Computed values

DFT-r2SCAN gives ordered Hf1.5Zr0.5N [No. 12] a formation energy of -1.38 eV per atom.

DFT-r2SCAN predicts that Nb7TiLi24O32 [No. 8] has a volume of 9.2 Å³ per atom.

DFT-r2SCAN gives an Ag2Te2S(001) slab [No. 12] an adsorption energy of whole H2O in r2SCAN of -0.26 eV.

In experiments on GeTe (Fm-3m), the density is 6.19 g/cm³ (β, cubic). In experiments on GeTe (R3m), the cohesive energy is 589 kJ/mol (heats of formation). r2SCAN+rVV10 gives cubic GeTe a density of 6.28 g/cm³, an energy above competing phases of 49 meV/atom and a cohesive energy of 3.29 eV/atom.

DFT-r2SCAN gives a Si interstitial defect in NbZrC2 [No. 166] a binding energy of one added Si atom of -4.40 eV, a volume that one added Si atom takes up of 17.8 Å³ and a change of the cell's net moment with one Si atom added of 0.00 μB.

derived from HSE06, and from the study of doping limits (r2SCAN+rVV10, against HSE06's band edges) predicts that Cd2Ge2AsP3 [No. 5] has a span between the two doping limits of 1.55 eV.

In the lab, MnWO4 (P2/c) shows an ordered moment of 4.5 μB (wolframite, monoclinic P2/c, for Mn, 9 K, neutron diffraction). DFT-r2SCAN gives MnWO4 [P2/c] a largest atomic moment of 4.08 μB, a magnetisation of 0.00 T and a lead of parallel spins over the best other order of -22 meV per magnetic atom.

DFT-r2SCAN predicts that a S interstitial defect in Zr6C3O2 [No. 12] has a volume that one added S atom takes up of 13.9 Å³ and a change of the cell's net moment with one S atom added of 0.00 μB.

DFT-r2SCAN predicts that an AuPd2La(012) slab [No. 51] has a surface energy of 1.03 J/m².

DFT-r2SCAN gives a neutral B vacancy in CuBC4N4 [No. 215] a change of the net moment by a vacancy of 1 μB.

r2SCAN+U gives Ruddlesden-Popper TiSr2O4 a magnetic moment of 0.00 μB per atom.

r2SCAN+rVV10 gives TiAs2O7 [No. 15] a density of 4.13 g/cm³, an energy above competing phases of -39 meV/atom and a cohesive energy of 5.04 eV/atom.

DFT-r2SCAN gives a Sn5Se7(001) slab [No. 11] an ionization energy of 5.44 eV.

DFT-r2SCAN gives an AlFeV6(100) slab [No. 200] a surface energy of 2.61 J/m².

DFT-r2SCAN predicts that NbBi15Lu16O48 [No. 1] has a volume of 15.1 Å³ per atom.

r2SCAN+rVV10 gives a BaHfB2O6(0001) slab [No. 167] (remark: may be polar) a surface energy of 1.93 J/m².